| crystal | space group | case | theory | remark | result | experiment |
|---|---|---|---|---|---|---|
| TaSi7C8 | R3m | - | GFN1-xTB (tight binding) | - | density of electronic states g(E) within roughly 0.4 eV on either side of the Fermi level 0.190 states/eV per atom | - |
| NbTi2N3 | C2/m, No. 12 | under +3.6% shear between [010] and [100] | revPBE | - | density of electronic states g(E) within roughly 0.4 eV on either side of the Fermi level 0.421 states/eV per atom | - |
| W3MoSe3Te5 | Pm | - | LDA | - | density of electronic states g(E) within roughly 0.4 eV on either side of the Fermi level 0.284 states/eV per atom | - |
| Hf2TaNbN4 | P-6m2 | P-6m2 order with 40% unlike pairs | PBEsol | - | density of electronic states g(E) within roughly 0.4 eV on either side of the Fermi level 0.342 states/eV per atom; ΔE relative to the P3m1 ordered structure (20% unlike pairs) 1.245 meV/atom | - |
| Cr2AgTe4 | Fd-3m | -1% biaxial strain in the (001) plane | PBEsol | - | density of electronic states g(E) within roughly 0.4 eV on either side of the Fermi level 0.324 states/eV per atom; spin polarization near E_F 38.21 %; highest spin moment of any atom 2.888 μ_B; energy difference ΔE with respect to the unstrained lattice 1.066 meV/atom; average in-plane stress (tensile positive) -0.646 GPa | - |
| Si6C5Ge | Cm, No. 8 | -4.5% biaxial strain parallel to (010) | PBEsol | - | density of electronic states g(E) within roughly 0.4 eV on either side of the Fermi level 0.054 states/eV per atom; average in-plane stress (tensile positive) -19.63 GPa | - |
| Al3LaC3 | P63/mmc, No. 194 | - | r²SCAN | - | density of electronic states g(E) within roughly 0.4 eV on either side of the Fermi level 0.117 states/eV per atom | - |
| orthorhombic NiTiSi | Pnma, No. 62 | +3% biaxial strain parallel to (100) | LDA | - | density of electronic states g(E) within roughly 0.4 eV on either side of the Fermi level 0.632 states/eV per atom | - |
| Cr3SnO8 | C2/m | at 9 GPa | r²SCAN | - | density of electronic states g(E) within roughly 0.4 eV on either side of the Fermi level 0.232 states/eV per atom; spin polarization near E_F 100 %; highest spin moment of any atom 2.165 μ_B | - |
| cupric oxide (CuO) | - | nanosheet | PBE | - | density of electronic states g(E) within roughly 0.4 eV on either side of the Fermi level 0.477 states/eV per atom | - |
| Al6Cu6Sc | Immm, No. 71 | - | PBE | - | density of electronic states g(E) within roughly 0.4 eV on either side of the Fermi level 0.299 states/eV per atom | - |
| NbSi3C4 | P3m1, No. 156 | - | GFN1-xTB (tight binding) | - | density of electronic states g(E) within roughly 0.4 eV on either side of the Fermi level 0.425 states/eV per atom | - |
| YSc2P3 | P4/mmm | - | LDA | - | density of electronic states g(E) within roughly 0.4 eV on either side of the Fermi level 0.137 states/eV per atom | - |
| Ta2V3Si | P63/mmc | - | PBEsol | - | density of electronic states g(E) within roughly 0.4 eV on either side of the Fermi level 0.986 states/eV per atom | - |
| RuIr | P4/mmm, No. 123 | with the lattice vectors of IrMn | PBE | - | density of electronic states g(E) within roughly 0.4 eV on either side of the Fermi level 0.917 states/eV per atom | - |
| Zr4Hf2CB5 | P3m1, No. 156 | - | PBE | - | density of electronic states g(E) within roughly 0.4 eV on either side of the Fermi level 0.511 states/eV per atom | - |
| LiFeMnO4 | Imma | - | PBEsol | - | density of electronic states g(E) within roughly 0.4 eV on either side of the Fermi level 0.533 states/eV per atom; spin polarization near E_F -44.25 %; highest spin moment of any atom 2.625 μ_B | - |
| gallium (Ga) | - | nanosheet | LDA | - | density of electronic states g(E) within roughly 0.4 eV on either side of the Fermi level 0.390 states/eV per atom | - |
| Fe2Sr3O5Br2 | I4/mmm, No. 139 | +1% biaxial strain parallel to (001) | PBE+D3(BJ) | not the ground state | density of electronic states g(E) within roughly 0.4 eV on either side of the Fermi level 0.329 states/eV per atom; spin polarization near E_F -23.91 %; highest spin moment of any atom 3.042 μ_B; energy difference ΔE with respect to the unstrained lattice 1.708 meV/atom; average in-plane stress (tensile positive) 1.623 GPa | unstrained Fe2Sr3O5Br2 (I4/mmm): ordered moment = 4.08 μB (for Fe, 4 K, neutron powder diffraction) |
| Co3CdN | Pm-3m | no spin | r²SCAN | - | density of electronic states g(E) within roughly 0.4 eV on either side of the Fermi level 1.229 states/eV per atom | - |
| RhRu5 | P-3m1, No. 164 | -1.2% biaxial strain parallel to (0001) | r²SCAN+rVV10 | - | density of electronic states g(E) within roughly 0.4 eV on either side of the Fermi level 0.846 states/eV per atom; energy difference ΔE with respect to the unstrained lattice 8.751 meV/atom; average in-plane stress (tensile positive) -8.760 GPa | - |
| PbCdZnO3 | P4mm, No. 99 | with the lattice vectors of ZnCdSnO3 | r²SCAN+rVV10 | - | density of electronic states g(E) within roughly 0.4 eV on either side of the Fermi level 0.055 states/eV per atom | - |
| CoRuNb2 | P4/mmm, No. 123 | - | r²SCAN | - | density of electronic states g(E) within roughly 0.4 eV on either side of the Fermi level 0.691 states/eV per atom; highest spin moment of any atom 1.687 μ_B | - |
| Pb4Hg3InNa8 | P-6m2, No. 187 | +1.5% biaxial strain parallel to (0001) | r²SCAN | - | density of electronic states g(E) within roughly 0.4 eV on either side of the Fermi level 0.273 states/eV per atom | - |
| spinel tricobalt tetrasulfide | - | - | r²SCAN | - | density of electronic states g(E) within roughly 0.4 eV on either side of the Fermi level 0.652 states/eV per atom | - |
| FeZn13 | C2/m | +1.6% biaxial strain in the (001) plane | PBE | - | density of electronic states g(E) within roughly 0.4 eV on either side of the Fermi level 0.281 states/eV per atom | - |
| BiGaMg10 | C2, No. 5 | - | PBE+D3(BJ) | doubtful: the k-mesh, or the interpolation on it, may be too coarse | density of electronic states g(E) within roughly 0.4 eV on either side of the Fermi level 0.416 states/eV per atom | - |
| Ti3Hf4N7 | C2/m, No. 12 | - | r²SCAN | - | density of electronic states g(E) within roughly 0.4 eV on either side of the Fermi level 0.368 states/eV per atom | - |
| Mo3TaSe8 | Imm2, No. 44 | +0.5% biaxial strain parallel to (010) | PBE | doubtful | density of electronic states g(E) within roughly 0.4 eV on either side of the Fermi level 0.264 states/eV per atom | - |
| TaWS4 | P-3m1, No. 164 | - | rVV10 | - | density of electronic states g(E) within roughly 0.4 eV on either side of the Fermi level 0.318 states/eV per atom | - |
| In6Ag4K | P-6m2, No. 187 | - | PBEsol | - | density of electronic states g(E) within roughly 0.4 eV on either side of the Fermi level 0.320 states/eV per atom | - |
| Zr2WHfS8 | C2/m, No. 12 | - | revPBE | - | density of electronic states g(E) within roughly 0.4 eV on either side of the Fermi level 0.371 states/eV per atom | - |